{"formula": "rhombohedral LiScHf2O6", "sg": "R3", "xc": "HSE06 hybrid DFT", "cell volume per atom [Å³ per atom]": 11.7}
{"formula": "monoclinic CoFe3N4", "sg": "Pc", "xc": "DFT (PBEsol)", "average Co-site bond length (4 nearest neighbors) [angstrom]": 1.826}
{"formula": "monoclinic RbRuS2", "sg": "C2/c", "xc": "r2SCAN meta-GGA", "ΔEf [eV/atom]": -0.81}
{"formula": "KLuO2", "sg": "P63/mmc", "xc": "DFT (PBEsol)", "lowest zone-center optical phonon frequency (negative if imaginary) [1/cm]": 40.93}
{"formula": "tetragonal CeCoGeH", "sg": "P4/nmm", "case": "-0.8% (110) biaxial strain", "xc": "r2SCAN meta-GGA", "cell parameter a [angstrom]": 3.963, "c-axis lattice parameter [angstrom]": 7.366, "crystal density [g/cc]": 7.830, "average nearest-neighbor distance ⟨dNN⟩ [angstrom]": 2.358, "min. Co–1NN distance [angstrom]": 2.346, "d_max from Co to its first coordination shell [angstrom]": 2.346, "lab value": "unstrained CeCoGeH (P4/nmm): a = 4.04, c = 7.735 Å"}
{"formula": "rhombohedral BaBi2Al2O7", "sg": "R32", "case": "under uniaxial strain of -1% in the [0001] direction", "xc": "r2SCAN meta-GGA", "cell volume per atom [Å³ per atom]": 17.6}
{"formula": "monoclinic CaCuAuGeS4", "sg": "C2", "xc": "PET-OMAD-S+D3(BJ) (machine-learned potential)", "bulk modulus B [GPa]": 58}
{"formula": "tetragonal Zr2WGe2", "sg": "P4/mbm", "xc": "vdW-DF3-opt1", "cell volume per atom [Å³ per atom]": 17.5}